BEEF-vdW predicts that K₂EuGeSe₅ (space group P2₁/c) has a mean atomic volume of 31.0 A^3/atom. Experimentally, it has a volume of 29.22 Å³/atom (167 K, diffraction). MS2 gives NbFeSb (space group F4̄3m) a net spin moment of 0.00 μB/atom. BEEF-vdW gives URu₂Si₂ (space group I4/mmm) a unit-cell parameter a of 4.174 angstrom and a c-axis lattice parameter of 9.592 angstrom. In the lab, it shows a = 4.127 Å. r2SCAN0 predicts that tetragonal Mn₂Sb (space group P4/nmm) has a unit-cell parameter a of 4.347 angstrom and a c-axis lattice parameter of 6.605 angstrom. In the lab, it shows a = 4.077, c = 6.545 Å (295 K, powder X-ray diffraction). r2SCAN+rVV10 gives tetragonal LaOCl a unit-cell parameter a of 4.102 angstrom and a c-axis lattice parameter of 6.896 angstrom. Experiment gives it a = 4.119, c = 6.883 Å. r2SCAN gives LaPt (space group Cmcm) a mean atomic volume of 25.3 A^3/atom. r2SCAN+rVV10 predicts that ZrSiO₄ (space group I4₁/amd) has a static dielectric constant κ of 12.2. In the lab, it shows a static permittivity of 12 (zircon, 293 K). HSE06+D3 predicts that BeAlSiO4(OH) (space group P21/c) has a B0 of 160 GPa. Experimentally, it has a bulk modulus of 159 GPa (euclase, single crystal, isothermal, pressure derivative assumed 4, static compression). HSE06+D3 predicts that NbCo3 (space group P63mc) has a mean atomic volume of 12.6 A^3/atom. r2SCAN+rVV10 gives wurtzite CdSe (space group P6₃mc) a NAC-corrected ω_max at Γ of 207 1/cm. Experimentally, it has a zone-centre LO phonon of 26.3 meV. revPBE predicts that α-Mg₃Bi₂ has a B0 of 34 GPa. Experimentally, it has a bulk modulus of 37 GPa (trigonal CaAl2Si2-type, 300 K, equation of state fit to powder XRD). B3LYP predicts that CsYCdSe₃ (space group Cmcm) has an enthalpy of formation of -1.60 eV per atom.